compound	space group	system	experiment	theory	remark	result
CaAg2GeS2Se2	C2	-	-	HSE06	-	lattice constant a 10.27 Å; lattice constant b 7.270 Å; lattice constant c 6.902 Å; density 4.724 g/cm³; mean distance to the nearest neighbour 2.408 Å; mean distance from Ag to its 2 nearest neighbours 2.518 Å
W2B	I4/mcm	Re substituting for W, 1 in 16	-	LDA	doubtful: it includes the strain energy of another functional's geometry	substitution energy 0.13 eV
orthorhombic CoAsO$_{4}$	Imma	-	-	r2SCAN	-	formation energy -1.25 eV/atom
rhombohedral Ca$_{2}$AgO$_{6}$At	R3	V$_\text{Ag}$ (q = 0) center, 40-atom cell	-	HSE06	-	computed gap between filled and empty levels 0.000 eV
HgO	P3221	Ir substituting for Hg, 1 in 12	undoped HgO (Pnma): band gap 2.2 eV (at an unstated temperature)	DD-r²SCANH	doubtful	computed widest gap near the Fermi level 0.779 eV
triclinic Ga$_{8}$Te$_{2}$Se$_{5}$S	P1	-	-	rVV10	-	computed widest gap near the Fermi level 0.239 eV; computed gap between filled and empty levels 0.239 eV
orthorhombic Zr$_{3}$RuO (110)	Cmcm	12.6 Å film	-	vdW-DF	-	work function 2.64 eV
cubic MgY$_{3}$N	Pm-3m	O$_\text{i}$ (q = 0) center, 40-atom cell	-	r²SCAN-L	-	density of states within about 0.4 eV of the Fermi level 0.764 states/eV per atom